Calculated properties

Compound; Symmetry; Case; Theory; Remark; Result; measured
FeTiGe; Ima2, no. 46; -; DFT-PBE; -; cell volume per atom 13.8 A^3/atom; -
cotunnite-type calcium hydride; Pnma, no. 62; -0.8% (010) biaxial strain; PBE+D3(BJ); -; cell volume per atom 11.2 A^3/atom; unstrained CaH2 (Pnma): volume 12.25 Å³/atom (150 K, diffraction)
GST124 (GeSb2Te4); -; nanosheet; HSE06@PBE; doubtful; valence band maximum below the vacuum level 4.70 eV; -
Sr3BPO3; P6_3/mmc, no. 194; -; DFT-PBE; -; cell volume per atom 19.7 A^3/atom; volume 19.02 Å³/atom (diffraction)
stannic oxide (SnO2); P3_221, no. 154; -; DFT-PBE; without LO-TO splitting; highest-frequency Γ mode without LO–TO splitting 714 cm-1; SnO2 (P42/mnm): highest zone-centre phonon 781 cm⁻¹ (Raman)
BiSb3Se3Te3; -; nanosheet, in-plane εxx = εyy = -1.2%; DFT-PBEsol; doubtful; electron affinity (EA) 4.19 eV; -
SnHfSi2O8; Imm2; on the lattice of SnGeSi2O8; DFT-r2SCAN; -; calculated energy band gap 4.52 eV; -
Al4P3As; Pm, no. 6; -; GFN1-xTB (tight binding); -; bulk modulus 69 GPa; -
BaSrZrTiO6; Pmmm; -0.8% uniaxial strain along [010]; CHGNet 0.3.0 (machine-learned potential); -; "total energy per atom referenced to zero strain 0.537 meV/atom; σ (uniaxial, tension positive) -1.588 GPa"; -
SnGeSe2; R-3m, no. 166; +1.5% uniaxial strain parallel to [1-100]; PET-OMAD-S (machine-learned potential); -; cell volume per atom 23.9 A^3/atom; -
Ag; Im-3m; -; DFT-r2SCAN; doubtful: it includes the strain energy of another functional's geometry; energy relative to fcc 25.71 meV/atom; -
Zr2Au; I4/mmm, no. 139; in the CuZr2 lattice; PET-OMAD-S (machine-learned potential); -; frequency of the lowest Γ-point optical mode (negative values denote imaginary frequencies) 119.9 cm-1; -